AgCu3Hf2S4Se2 (P1, #1) was studied in TASK, where its calculated band-gap energy equals 1.20 eV.
Within r2SCAN, YCr2Ge2 (I4/mmm) (on the lattice of YCr2Si2) is found to have a calculated band-gap energy of 0.00 eV.
MnTaSe3 (manganese tantalum selenide) (P21/m, #11) was studied in HSE06, where its calculated band-gap energy equals 0.00 eV.
Within LAK, Mo5V3 intermetallic (Cmmm, #65) is found to have a calculated band-gap energy of 0.00 eV.
Within LDA, CdClI (P21/m, #11) is found to have a calculated band-gap energy of 2.03 eV.
Cu2GeO3 (Cc, #9) was studied in r²SCAN+D3(BJ), where its calculated band-gap energy equals 0.29 eV.
Nb3Zr2W3 intermetallic (Immm, #71) (+2.4% shear, axes [100] and [001]) was studied in HSE06, where its calculated band-gap energy equals 0.00 eV.
Au2Ag6As (gold silver arsenide) (Immm, #71) was studied in BEEF-vdW, where its calculated band-gap energy equals 0.00 eV.
SiC (silicon carbide) (P63/mmc, #194) was studied in GW (G₀W₀@r²SCAN), where its calculated band-gap energy equals 1.76 eV. When SiC (2H, P63mc) is measured, the band gap is 3.3 eV (298 K, indirect, approximate).
Within HSE06, NpSbTe (P4/nmm) is found to have a calculated band-gap energy of 0.00 eV.
Within HSE06, NaLiTa2O6 (sodium lithium tantalum oxide) (R3, #146) (R3 atomic arrangement with 23% mixed pairs) is found to have a calculated band-gap energy of 3.76 eV.
Mn2IrO4 (manganese iridium oxide) (P2/m, #10) was studied in HSE06, where its calculated band-gap energy equals 1.76 eV.
In3AlP4 (indium aluminum phosphide) (R-3m, #166) (under 6 GPa) was studied in r2SCAN, where its calculated band-gap energy equals 0.00 eV. Experiment gives In3AlP4 (alloy, P63mc) a band gap of 2.05 eV (nanostructure, 300 K, cathodoluminescence).
Al3InSTe5 (Cm, #8) (under 4.5 GPa) was studied in vdW-DF-cx, where its calculated band-gap energy equals 0.41 eV.
Ti2NbVSi4 (titanium niobium vanadium silicide) (Pmmm, #47) was studied in SCAN, where its calculated band-gap energy equals 0.00 eV.
Within PBEsol, Ag2BaCu2EuGe4 (C222, #21) (-1% [001] uniaxial strain) is found to have a calculated band-gap energy of 0.00 eV.